{"formula": "Ga1 In2 Sb3", "sg": "C222₁, no. 20", "xc": "PBE", "mass per unit volume [g/cm3]": 5.374, "average nearest-neighbor distance [angstrom]": 2.762, "lattice parameter a [angstrom]": 6.508, "lattice constant b [angstrom]": 19.44, "c-axis length [angstrom]": 6.492}
{"formula": "Fe1 Mn1 Ni1 Pt1", "sg": "P4mm, no. 99", "xc": "PBEsol", "remark": "doubtful", "electronic density of states near the Fermi level (within about 0.4 eV) [states/eV per atom]": 1.058, "largest single-site spin moment (m_max) [Bohr magnetons]": 3.394}
{"formula": "ordered In₀.₅Ga₀.₅Sb₀.₇₅P₀.₂₅", "sg": "R3m, no. 160", "case": "(0001) in-plane biaxial strain of -1%", "xc": "PBE+D3", "volume [A^3/atom]": 30}
{"formula": "h-BN", "sg": "P6₃/mmc, no. 194", "case": "uniaxial [11-20] strain of +1.6%", "xc": "rev-vdW-DF2", "elastic strain energy [meV atom⁻¹]": 5.719, "σ (uniaxial, tension positive) [GPa]": 12.92}
{"formula": "Se3 Sn1 Te1 Zr1", "case": "two-dimensional crystal, under an in-plane biaxial strain of -1.5%", "xc": "PBEsol", "electronic density of states near the Fermi level (within about 0.2 eV) [states/eV per atom]": 0.170, "elastic strain energy [meV atom⁻¹]": 4.528, "mean in-plane 2D stress (positive = tensile) [N/m]": -1.131}
{"formula": "ScInO3", "sg": "R3c", "case": "-1.5% biaxial strain in the (10-10) plane", "xc": "PBEsol", "volume [A^3/atom]": 12}
{"formula": "S2 V1", "case": "two-dimensional crystal", "xc": "LDA", "workfunction [eV]": 5.7}
{"formula": "Ag1 Li1 Nb1 Zr1", "sg": "Pmm2, no. 25", "xc": "SevenNet-l3i5 (machine-learned potential)", "remark": "without LO-TO splitting", "highest Γ-point phonon frequency [cm-1]": 390}
{"formula": "O2 Zr1", "sg": "Pbcn, no. 60", "case": "in the unit cell of TiO₂", "measured": "unstrained O2 Zr1 (monoclinic, P21/c): smallest direct gap 5.3 eV (electron energy loss spectroscopy)", "xc": "B3LYP", "calculated E_g^dir [eV]": 6.176}
{"formula": "Sn2Pb5Si", "sg": "R3m", "xc": "SCAN", "ΔH_f [eV/atom]": 0.2}
{"formula": "Au1 Na1 Te1", "sg": "P6₃/mmc, no. 194", "case": "uniaxial [0001] strain of -0.5%", "xc": "B3LYP", "calculated E_gap [eV]": 0.6}
{"formula": "Na3As-type Na₃Sb", "case": "uniaxial [1-100] strain of +1%", "xc": "PBEsol", "elastic strain energy [meV atom⁻¹]": 0.131, "σ (uniaxial, tension positive) [GPa]": 0.369}
{"formula": "Ga1 K1 O1 Se1", "sg": "Pmm2, no. 25", "xc": "PBEsol", "volume [A^3/atom]": 22}
{"formula": "Bi1 Li3", "sg": "P6₃/mmc, no. 194", "case": "uniaxial [0001] strain of -1.6%", "xc": "PBE", "volume [A^3/atom]": 21}
{"formula": "AlB2-type YB₂", "case": "(0001) in-plane biaxial strain of +2%", "xc": "LDA", "electronic density of states near the Fermi level (within about 0.2 eV) [states/eV per atom]": 0.316, "mean magnitude of the group velocity on the Fermi surface [10⁵ m/s]": 5.991, "elastic strain energy [meV atom⁻¹]": 10.48, "half-trace of the in-plane stress tensor (compression negative) [GPa]": 7.658}
{"formula": "F3 Y1", "sg": "Pm-3m, no. 221", "xc": "PBEsol", "calculated E_g^dir [eV]": 7.763}
{"formula": "C6 Nb2 Ta1 Ti3", "sg": "P2/m, no. 10", "case": "+4.5% shear, axes [100] and [001]", "xc": "LAK", "electronic density of states near the Fermi level (within about 0.4 eV) [states/eV per atom]": 0.277}
{"formula": "Cu2 S4 Ta1 Tl1", "sg": "Ama2, no. 40", "case": "(001) in-plane biaxial strain of -2.4%", "xc": "PBEsol", "longest Tl–neighbour distance in the first coordination sphere [angstrom]": 3.165, "(001) out-of-plane strain [%]": 0.658}
{"formula": "AlB2-type NbB₂", "xc": "PBEsol", "lowest zone-centre optic mode frequency (negative when imaginary) [cm-1]": 433.2}
{"formula": "Ba2ZrSnO6", "sg": "P4/mmm", "xc": "PBE", "volume [A^3/atom]": 15}
{"formula": "ordered Ge₀.₂₅Si₀.₇₅O₂", "sg": "P312, no. 149", "case": "50% unlike-species pairs, P312 ordering", "xc": "SevenNet-0+D3(BJ) (machine-learned potential)", "ΔH_f [eV/atom]": -2.5}
{"formula": "B1 Bi4 Ga1 Sb2", "sg": "P3m1, no. 156", "xc": "PET-OMat-S (machine-learned potential)", "remark": "without LO-TO splitting", "highest Γ-point phonon frequency [cm-1]": 395}
{"formula": "Hf1 Si1 Te1", "case": "two-dimensional crystal", "xc": "LDA", "calculated E_gap [eV]": 0.0}
{"formula": "orthorhombic perovskite KNbO₃", "xc": "rSCAN", "remark": "doubtful: the cell may not be fully relaxed", "calculated E_g^dir [eV]": 3.603}